First-principles data

formula  symmetry  case  measured  method  computed energy gap [eV]
Ca2ZrTiO6 (calcium zirconium titanium oxide)  P4/mmm, #123  -  -  HSE06  3.95
LaTaO4  P-4m2  -  -  GW (G0W0@PBEsol)  3.26
β-Si3N4  -  -  Si3N4 (amorphous): band gap = 5.0 eV (298 K)  r2SCAN  4.98
RuCu4 intermetallic  R-3m, #166  -  -  r2SCAN  0.00
AlN (aluminum nitride)  P-6m2, #187  -  AlN (phase not stated): band gap = 6.2 eV (extrapolated to 0 K, Varshni fit)  HSE06  2.87
YPdGe (yttrium palladium germanide)  F-43m, #216  -  -  PBEsol  0.00
Bi2FeAlO6 (bismuth iron aluminum oxide)  P4/mmm, #123  -  -  PBE  0.00
ordered Ga0.25Al0.75N  P-43m, #215  -0.8% biaxial strain in the (001) plane  Ga0.25Al0.75N (alloy, wurtzite, P63mc): band gap = 5.25 eV (film, 300 K, deep-UV photoluminescence)  HSE06@PBE  4.64
TaTiC2 (tantalum titanium carbide)  R-3m, #166  +2.4% uniaxial strain along [1-100]  -  r2SCAN  0.00
La2PtSiO6  R-3  -  -  PW91  0.00
SrHgPBr  Pmm2  +2% uniaxial strain along [001], other dimensions held  -  PBE  1.01
WMoSe2Te2  -  2D sheet  -  r2SCAN  0.25